{"formula": "Al7NP6", "sg": "R3m", "xc": "PBEsol", "average electron effective mass [m0]": 0.28}
{"formula": "ordered In0.5Ga0.5P", "sg": "P3m1", "case": "ε_biax = +3% in the (0001) plane, all other strains zero", "expt.": "In0.5Ga0.5P (alloy, F-43m): electron mass = 0.092 m_e (film, optically detected cyclotron resonance)", "xc": "HSE06", "average electron effective mass [m0]": 0.17}
{"formula": "C4H4I2ZnN2", "sg": "Imma", "xc": "HSE06+D3(BJ)", "average electron effective mass [m0]": 1.47}
{"formula": "C26H26Br2N2Te3", "sg": "P-1", "xc": "MS0", "average electron effective mass [m0]": 1.90}
{"formula": "CHN5O3", "sg": "Cc", "xc": "rVV10", "remark": "doubtful", "average electron effective mass [m0]": 9.32}
{"formula": "Mg2ZnBN3", "sg": "P6_3/mmc", "case": "-0.75% (0001) biaxial strain", "xc": "LDA", "average electron effective mass [m0]": 0.25}
{"formula": "C18H10Cl2O2Se2", "sg": "P-1", "xc": "rVV10", "remark": "doubtful", "average electron effective mass [m0]": 5.25}
{"formula": "Cd2Mn2SSe3", "sg": "P1", "case": "+2.4% uniaxial strain along [001], other dimensions held", "xc": "HSE06", "average electron effective mass [m0]": 0.19}
{"formula": "Hf2PtS2Se4", "sg": "Cm", "case": "[001] axis strained by +2%, remaining dimensions unchanged", "xc": "r²SCAN+D3(BJ)", "average electron effective mass [m0]": 1.50}
{"formula": "C4H10N4O2", "sg": "P-1", "xc": "HSE06+D3", "average electron effective mass [m0]": 1.12}
{"formula": "ordered PbS0.4Se0.2Te0.4", "sg": "I4mm", "xc": "r²SCAN", "average electron effective mass [m0]": 0.98}
{"formula": "perovskite KNiF3", "case": "+0.75% (001) biaxial strain", "xc": "r²SCAN", "remark": "doubtful", "average electron effective mass [m0]": 2.38}
{"formula": "ordered Si0.75Ge0.25O2", "sg": "I-42m", "xc": "rev-vdW-DF2", "average electron effective mass [m0]": 0.50}
{"formula": "CH4N2Se", "sg": "Pnma", "xc": "rVV10", "average electron effective mass [m0]": 1.50}
{"formula": "nickel cobalt hafnium oxide NiCo2HfO6", "sg": "R3", "case": "+0.8% (0001) biaxial strain", "xc": "PBEsol", "average electron effective mass [m0]": 2.39}
{"formula": "lead mercury telluride Pb3HgTe4", "sg": "P1", "xc": "MS-PBEl", "average electron effective mass [m0]": 0.23}